Simulation summary

DFT-HSE06 predicts that Mg$_{2}$FePN$_{4}$ (Fmm2) (remark: doubtful: it includes the strain energy of another functional's geometry) has an E$_{f}$ of -0.69 eV per atom.
DFT-PBEsol gives TaZnPd$_{6}$ (P$\bar{6}$m2) a DOS within ~0.2 eV of E$_{F}$ of 0.276 states/eV per atom.
PET-MAD-S 1.6 (machine-learned potential) predicts that Zn$_{3}$N$_{2}$ (Fmmm) (uniaxial strain ε = -1.2% along [001]) has a strain energy of 1.659 meV/atom and a uniaxial stress σ (positive in tension) of -3.827 GPa.
HSE06+D3 gives C2Br6Zn (P21/c) (at 2 GPa) a calculated smallest valence-to-conduction band gap at the same k-point of 3.651 eV.
DFT-r2SCAN predicts that Ca2HgO2Cl2 (C2/m) has a mean distance d$_{avg}$ of the 18 nearest atoms from the Cl site of 3.511 Å.
BLYP predicts that MgInSnPb (P4mm) has an E$_{f}$ of -0.01 eV per atom.
DFT-PBEsol gives CuInSn$_{6}$ (R$\bar{3}$) a DOS within ~0.2 eV of E$_{F}$ of 0.470 states/eV per atom.
PET-MAD-S 1.6 (machine-learned potential) predicts that CdHg$_{3}$Zn$_{3}$Se$_{7}$ (R3m) has a B$_{0}$ of 52 GPa.
SG4 gives Sn2Ge5Se7 (R-3m) (remark: doubtful: it includes the strain energy of another functional's geometry) an E$_{f}$ of -0.30 eV per atom.
MACE-MPA-0 (machine-learned potential) predicts that Sr$_{2}$Zr$_{3}$O$_{8}$ (C2/m) has a B$_{0}$ of 98 GPa.
r2SCAN+D3(BJ) gives GaAlNBi (Pmn21) (+1.2% biaxial strain in the (010) plane) a volume of 20.1 A^3/atom.
DFT-r2SCAN gives CaGeTe$_{2}$ (Fd$\bar{3}$m) a volume of 30.0 A^3/atom.
DFT-PBEsol predicts that UNiCu$_{4}$ (F$\bar{4}$3m) (remark: doubtful: the gap is so narrow that the bands may be crossed or inverted) has a calculated bandgap of 0.14 eV.
DFT-HSE06 gives BaS (P63/mmc) a calculated bandgap of 2.85 eV. As measured, BaS (Fm-3m) has a band gap of 3.81 eV (an indirect gap, at an unstated temperature).
DFT-PBEsol predicts that AlAsO$_{4}$ (Cmcm) (remark: doubtful) has a direction-averaged hole mass m$_{h}$ (harmonic mean) of 2.590 mₑ.
rSCAN predicts that Cs2ScBr5 (P4/mmm) has a calculated bandgap of 3.17 eV.